First-principles data

r²SCAN+D3(BJ)-ATM gives Tl2RbKO2 in No. 8 a CBM effective mass of 0.41 m₀.
DFT-r2SCAN gives MgC2 in No. 136 (+1.6% biaxial strain in the (110) plane) a lattice strain Δd/d0 of the (110) planes of -0.441 %.
WC gives LiCu3TiSe4 in P-43m an elastic tensor component C44 of 16.34 GPa, a VRH Poisson's ratio of 0.333, a polycrystalline longitudinal elastic wave velocity vl of 3.896 km s⁻¹, a S-wave velocity of the polycrystalline material of 1.951 km s⁻¹ and a Debye temperature from elastic constants of 239.0 K.
optB88-vdW predicts that InZnSr4 in No. 123 has a mean atomic volume of 37.8 Å^3/atom.
r²SCAN+rVV10 gives LaLuInF7 in Amm2 a calculated minimum vertical band gap of 4.497 eV.
DFT-PBEsol predicts that In3AlBa2O8 in No. 143 has a mean atomic volume of 17.8 Å^3/atom.
DFT-HSE06 predicts that ZnSiN2 in No. 156 (+1.5% uniaxial strain along [11-20], other dimensions held) has a calculated minimum vertical band gap of 1.951 eV.
rSCAN predicts that HfAu5Al in P4/mmm has a calculated VBM–CBM gap of 0.00 eV.
In the lab, unstrained AlN (P63mc) shows a thermal conductivity of 285 W/(m K) (295 K) and a thermal conductivity of 170 W/(m K) (manufacturer's data). In the lab, unstrained AlN (wurtzite, P63mc) shows a thermal conductivity of 180 W/(m K) (ceramic). DFT-PBEsol predicts that cubic AlN in No. 216 (+3% biaxial strain in the (001) plane) has a lowest zone-center optical phonon frequency (negative if imaginary) of 606.4 cm-1, an average lattice thermal conductivity at 300 K of 244.5 W m-1 K-1, a phonon thermal conductivity perpendicular to the c-axis at 300 K of 250.0 W m-1 K-1, a c-axis phonon thermal conductivity κph at T = 300 K of 233.5 W m-1 K-1 and an average κL at 300 K (isotopically pure) of 244.8 W m-1 K-1.
Experimentally, PtHf (phase not stated) has a formation enthalpy of -226.7 kJ/mol (crystal structure not reported). r²SCAN+SOC gives PtHf in No. 11 (remark: doubtful: it includes the strain energy of another functional's geometry) a heat of formation of -1.22 eV per atom.
EV93 gives Ca2SrAs2 in No. 164 a CBM effective mass of 0.73 m₀.
PET-OMat-S (machine-learned potential) gives MgRuZn in Imma a bulk modulus B0 of 115 GPa.